Computed values

According to r2SCAN, ScTaC(0001) in P-3m1 has a work function Φ of 3.91 eV.

At the r2SCAN level, G-phase Sc6Ni16Ge7(111) shows a surface energy per unit area of 1.81 J/m².

According to r2SCAN, In3AsO7(021) in C2221 has a surface energy per unit area of 1.28 J/m².

At the r2SCAN+rVV10 level, Dy6Ni2Sn in Immm shows a bulk elastic modulus of 63 GPa.

At the RPBE level, ordered Sc3.5In1.5N(010) in Cmmm shows a RPBE adsorption energy of N of -1.16 eV.

According to vdW-DF-cx, tsumoite (bismuth monotelluride) has a formation energy from the elements of -0.18 eV atom⁻¹. In the lab, BiTe (P-3m1) shows a formation enthalpy of -34 kJ/mol (298 K, EMF of concentration cells).

At the PBEsol level, CaZnSiO4·H2O in Cc shows a V/N of 10.6 A^3/atom. Experimentally, it has a volume of 10.78 Å³/atom (diffraction).

According to HSE06, BaZnAsF in P4/nmm has a calculated Eg^dir of 1.00 eV.

According to HSEsol, In2GeSe in I-42d has a calculated Eg^dir of 0.46 eV, a calculated band gap with SOC of 0.36 eV, a crystallographic density Dx of 5.52 g/cm3 and a decomposition energy (negative if stable) of 28 meV per atom.

At the r2SCAN level, TiCrAs(20-21) in P-62m shows a work function Φ of 3.99 eV.

According to RPBE, Mg3Rh2Al(111) in Fd-3m has a DFT-RPBE OH adsorption energy of -1.38 eV.

According to r2SCAN+U, ZnMnO(AsO4) in Pnma has a crystallographic density Dx of 4.50 g/cm3 and a decomposition energy (negative if stable) of 26 meV per atom.

According to r2SCAN, La2IrGe2 in C2/m has a shear elastic modulus of 31 GPa and a Young's modulus of 83 GPa.

At the r2SCAN level, Zr8CN2 in C2/m shows a magnetic moment of 0.00 μB/atom.

According to r2SCAN, Sr2BN2I in P21/m has a shear elastic modulus of 15 GPa and a Young's modulus of 40 GPa.

According to PBE0, Ca3PbTi8F40 in Cm has an electronic contribution to the dielectric constant of 2.13, a lowest optical phonon frequency at Γ of 23 cm⁻¹ and a highest zone-centre phonon wavenumber with the longitudinal-optical (LO) correction of 797 cm⁻¹.